DFT results

Task: estimate the GGA-PBEsol result for MgPbSSe (space group P-6m2) (biaxial ε∥ = +1.6%, (0001) plane).
Answer: V/N 23.5 Å^3/atom

Task: estimate the GGA-PBEsol result for NaAlAg2Cl6 (sodium aluminum silver chloride) (space group R3) (at a pressure of 6 GPa).
Answer: V/N 19.1 Å^3/atom

Q: What does HSE give for Ag2Mo2O7 (silver molybdenum oxide) (space group P-1) (biaxial ε∥ = +1%, (100) plane)?
A: The V/N is 14.6 Å^3/atom.
When unstrained Ag2Mo2O7 (P-1) is measured, the volume is 13.37 Å³/atom (diffraction).

Q: What does MACE-MPA-0 (machine-learned potential) give for the Sc-Ni-Ga compound Sc2NiGa2 (space group Amm2)?
A: The V/N is 17.3 Å^3/atom.

Q: What does r²SCAN give for eta-AuSn4 (space group Ccce) (orthorhombic Ccce starting geometry)?
A: The V/N is 25.5 Å^3/atom.
Measurements on AuSn4 (Aea2) find a volume of 24.84 Å³/atom (diffraction).

Task: estimate the r²SCAN+rVV10 result for the Ti-Ni compound Ti4Ni3 (space group P6/mmm).
Answer: V/N 13.4 Å^3/atom

Q: What does GGA-PBEsol give for K3Ag3SbAs (space group R3m)?
A: The V/N is 28.4 Å^3/atom.

Task: estimate the CHGNet 0.3.0 (machine-learned potential) result for Na2UO4 (space group I4/mmm).
Answer: V/N 15.9 Å^3/atom
As measured, Na2UO4 (Pccn) has a volume of 14.49 Å³/atom (diffraction).

Task: estimate the PET-OMat-S (machine-learned potential) result for Rh (space group Cmcm).
Answer: V/N 14.2 Å^3/atom
Experiment gives Rh (Fm-3m) a volume of 13.75 Å³/atom (diffraction).

Q: What does SevenNet-0 (machine-learned potential) give for CaGe2S3 (space group P-3m1)?
A: The V/N is 21.1 Å^3/atom.

Q: What does rVV10 give for Mo2Re2S3Te5 (space group P3m1)?
A: The V/N is 23.2 Å^3/atom.

Q: What does PET-OMAD-S (machine-learned potential) give for Cd3HgS4 (cadmium mercury sulfide) (space group R3m)?
A: The V/N is 24.9 Å^3/atom.

Task: estimate the GGA-PBEsol result for Fe3CoPd2Ni6 (space group P4mm).
Answer: V/N 11.4 Å^3/atom

Task: estimate the r²SCAN+D3(BJ) result for C7H4Cl2O (space group P21) (at a pressure of 4 GPa).
Answer: V/N 10.1 Å^3/atom
As measured, C7H4Cl2O (P21) at ambient pressure has a volume of 12.56 Å³/atom (120 K, diffraction).

Q: What does r²SCAN give for the Ca-Pd-Ag-Sn compound CaPdAgSn2 (space group C2)?
A: The V/N is 23.9 Å^3/atom.

Q: What does LDA give for wurtzite CdSe?
A: The V/N is 27.0 Å^3/atom.
In experiments on it, the volume is 28.05 Å³/atom (diffraction).

Q: What does LDA give for COS (space group R3m)?
A: The V/N is 17.9 Å^3/atom.

Q: What does r²SCAN+D3(BJ) give for W3S2Se2Te2 (space group P3m1) (biaxial ε∥ = -1%, (0001) plane)?
A: The V/N is 21.4 Å^3/atom.

Task: estimate the HISS result for Ag2Sn3PbAs6 (space group P1).
Answer: V/N 27.7 Å^3/atom

Task: estimate the rSCAN result for B2 ScRu (space group Pm-3m).
Answer: V/N 16.3 Å^3/atom
Experiment gives it a volume of 16.43 Å³/atom (diffraction).

Task: estimate the PET-MAD-S 1.6 (machine-learned potential) result for RuCoNi2Si8 (ruthenium cobalt nickel silicide) (space group R-3m) (at a pressure of 9 GPa).
Answer: V/N 12.6 Å^3/atom

Q: What does MACE-MPA-0 (machine-learned potential) give for Co4NiPt4Cu (space group Cm) (at 6 GPa)?
A: The V/N is 12.9 Å^3/atom.

Q: What does TM give for Mg3S2Se (space group Cm)?
A: The V/N is 23.5 Å^3/atom.

Q: What does SevenNet-0 (machine-learned potential) give for Pb6Cd4Se4TeS5 (space group Pm) (-3% axial strain in the [100] direction)?
A: The V/N is 26.8 Å^3/atom.